Simulation summary

In₂SnSe (space group I-42d)
functional: HSE06+D3
magnetic moment: 0.00 μB/atom

Ba6Ti7Ta9O42 (space group Cm)
functional: r²SCAN, for the best-conducting or the mean polarisation
energy of the lowest plasmon for the best-conducting or the mean polarisation: 0.62 eV

Ba3Lu2O6 (space group I4/mmm)
functional: HSE06
calculated band gap: 3.87 eV

CuGa₂AsSe₂ (space group I-4m2)
functional: HSE06
calculated band gap: 0.93 eV

IO₃ (space group P-1)
functional: HSE06
calculated band gap: 3.49 eV

Hg2Ni2OF6 (space group Fd-3m)
functional: HSE06
calculated least direct gap: 2.04 eV

SnGe₂O₆ (space group C2/c), temperature: 300
functional: HSE06
lattice thermal conductivity along c at 300 K by the Boltzmann equation in HSE06: 5.02 W/(m K)

Y3Pd2Si3 (space group Cmcm)
functional: r²SCAN
mean ε2 of the transitions between bands from 800 to 2500 nm: 27.7
mean absorption of a small sphere in water from 700 to 1350 nm: 6.1 μm² per μm³
mean absorption of a small sphere in water from 400 to 700 nm: 16.9 μm² per μm³

Th₅As₄Se (space group Immm)
functional: r²SCAN
resistivity at 300 K of a square wire 8 nm wide in r2SCAN: 27.5 μΩ cm

InSnSb (space group P3m1)
functional: r²SCAN+rVV10
density: 5.63 g/cm³
energy above competing phases: 19 meV/atom
cohesive energy: 3.06 eV/atom
states at Fermi level: 0.00 per eV per atom

Ba₃Ag₃Cd₈(010) surface (space group Immm)
functional: r²SCAN
remark: perhaps lowered by a distortion
surface energy: 0.60 J/m2

Ho₃CuGeS₇(10-10) surface (space group P6₃)
functional: r²SCAN
surface energy: 0.68 J/m2

ScP₃O₉(010) surface (space group Cc)
functional: r²SCAN
surface energy: 1.46 J/m2

YO (space group Fm-3m)
functional: r²SCAN
formation energy: -2.99 eV/atom

CdAlSbS (space group R3m), temperature: 300, mass of: Cd, mass: 159.3
functional: Boltzmann equation in r²SCAN+rVV10, with Cd's mass set to 159.3
mean lattice thermal conductivity at 300 K by the Boltzmann equation in r2SCAN, with one element's mass changed: 9.07 W/(m K)
lattice thermal conductivity in its best direction at 300 K by the Boltzmann equation in r2SCAN, with one element's mass changed: 9.81 W/(m K)
lattice thermal conductivity in its worst direction at 300 K by the Boltzmann equation in r2SCAN, with one element's mass changed: 7.60 W/(m K)
ratio of the best direction's lattice thermal conductivity to the worst's at 300 K by the Boltzmann equation in r2SCAN, with one element's mass changed: 1.29
mean lattice thermal conductivity with one isotope of each element at 300 K by the Boltzmann equation in r2SCAN, with one element's mass changed: 9.41 W/(m K)
mean width of the phonons, as a share of their frequency, at 300 K by the Boltzmann equation in r2SCAN, with one element's mass changed: 0.89 %

YCo₉Si₄ (space group I4/mcm)
functional: r²SCAN
largest atomic moment: 1.65 μB
magnetisation: 0.69 T
size of the spin polarisation at Fermi level: 58 %
lead of parallel spins over the best other order: 21 meV per magnetic atom
measured: saturation moment per atom = 0.1143 μB (polycrystal, 2 K, magnetisation)

MgHf3N4 (space group Pm-3m), wavelength: 633, thickness: 10
functional: PBEsol, from the optical spectrum
plasma energy of the free electrons: 6.64 eV

In₂TeS₄ (space group I4/m)
functional: HSE06
calculated least direct gap: 2.63 eV

Ruddlesden–Popper Sr₄V₃O₁₀
functional: r²SCAN+U
formation energy: -2.97 eV/atom

BaSr₃Zr₄O₁₂ (space group Pm)
functional: r²SCAN
density: 5.62 g/cm³
energy above competing phases: 9 meV/atom
cohesive energy: 6.80 eV/atom

CuGa₃As₂Te₂ (space group P-4m2)
functional: HSE06
lattice thermal conductivity along a at 300 K by the Boltzmann equation in HSE06: 13.65 W/(m K)
lattice thermal conductivity along b at 300 K by the Boltzmann equation in HSE06: 13.65 W/(m K)
lattice thermal conductivity along c at 300 K by the Boltzmann equation in HSE06: 7.31 W/(m K)
free path beyond which half of the heat is carried at 300 K by the Boltzmann equation in HSE06: 86.9 nm
mean lattice thermal conductivity with one isotope of each element at 300 K by the Boltzmann equation in HSE06: 11.83 W/(m K)
share of the heat-carrying phonons' scattering that is by four-phonon collisions at 300 K by the Boltzmann equation in HSE06: 13.1 %

Sn₂Te₅(0001) surface (space group R-3m)
functional: r²SCAN
work function: 4.89 eV

Ca2HfO4 (space group Pbca)
functional: r²SCAN
density: 5.57 g/cm³
energy above competing phases: 37 meV/atom
cohesive energy: 6.62 eV/atom

AgCuCdSnSe₄ (space group I-4)
functional: HSE06
calculated band gap: 0.60 eV